First-principles data

At the PET-OMAD-S (machine-learned potential) level, ordered Mg0.6Hg0.4Se (space group R3m, #160) shows a volume of 27.2 Å3/atom.

According to r2SCAN meta-GGA, platinum gallium silicide (PtGaSi) (space group F-43m, #216) has a volume of 16.7 Å3/atom.

At the DFT (PBEsol) level, Ni8LiCu3 intermetallic (space group P-3m1, #164) shows a volume of 10.6 Å3/atom.

At the DFT (PBEsol) level, Sc2Zr2Si3GeAs4 (space group Fmm2) shows a volume of 17.9 Å3/atom.

According to MACE-MPA-0 (machine-learned potential), HfRuCuSi2 (space group I-4m2) (+2.25% biaxial strain in the (001) plane) has a volume of 15.1 Å3/atom.

According to PET-OMat-S (machine-learned potential), silver copper indium telluride (AgCuIn2Te4) (space group I-42m, #121) has a volume of 33.0 Å3/atom.

At the HSE06 hybrid DFT level, lanthanum rhodium germanide (LaRhGe) (space group P-6m2, #187) shows a volume of 22.1 Å3/atom.

According to r2SCAN meta-GGA, ordered Sn0.4Ge0.6 (space group Imma, #74) has a volume of 27.6 Å3/atom.

At the PBEsol+D3(BJ) level, CaZn2GaAl intermetallic (space group I-4m2, #119) shows a volume of 17.8 Å3/atom.

At the LC-ωPBE level, Ba2CuAgO8 (space group P1) shows a volume of 14.9 Å3/atom.

According to HSE06 hybrid DFT, PbSi3Ge8 (space group P1, #1) has a volume of 23.3 Å3/atom.

At the DFT (PBEsol) level, Hf2BTe (space group R-3m, #166) shows a volume of 18.4 Å3/atom.

Experiment gives unstrained ScSe (Fm-3m) a volume of 20.09 Å³/atom (diffraction). According to r²SCAN-L, rock-salt ScSe (space group Fm-3m) (+0.75% biaxial strain in the (110) plane) has a volume of 20.5 Å3/atom.

At the HISS level, Mo2Si3C5 (space group R3m) (-1% biaxial strain in the (0001) plane) shows a volume of 10.9 Å3/atom.

In experiments on unstrained TiSe2 (P-3m1), the volume is 21.60 Å³/atom (diffraction). At the vdW-DF3-opt1 level, 1T-TiSe2 (uniaxially strained by +2.4% along [1-100]) shows a volume of 21.3 Å3/atom.

At the HSE06 hybrid DFT level, BaSrMo2O8 (space group Pm) (-1.6% biaxial strain in the (100) plane) shows a volume of 16.6 Å3/atom.

At the mBEEF level, Al4CN2O (space group I-42m, #121) shows a volume of 10.7 Å3/atom.

Measurements on ZnO (P63mc) find a volume of 11.90 Å³/atom (293 K, diffraction). At the PET-OMAD-S (machine-learned potential) level, zinc oxide (ZnO) (space group I4/m, #87) shows a volume of 14.0 Å3/atom.

At the r2SCAN meta-GGA level, lead cadmium tin telluride (PbCdSn2Te4) (space group P2/m, #10) shows a volume of 31.9 Å3/atom.

At the r2SCAN meta-GGA level, SnSSe (space group I41md) (+1% uniaxial strain along [110]) shows a volume of 25.5 Å3/atom.

At the r²SCAN+rVV10 level, kesterite Cu2NiGeS4 shows a volume of 17.3 Å3/atom.

When Li3PO4 (Pnma) is measured, the volume is 9.83 Å³/atom (diffraction). At the MACE-MPA-0 (machine-learned potential) level, Li3PO4 (space group I-42m, #121) shows a volume of 10.1 Å3/atom.

According to DFT-LDA, yttrium aluminum gallium carbide (Y6AlGaC2) (space group Fm-3m, #225) has a volume of 21.8 Å3/atom.

According to r²SCAN+SOC, barium tin sulfide (Ba3SnS4) (space group Pmm2, #25) (under an applied pressure of 8 GPa) has a volume of 26.2 Å3/atom.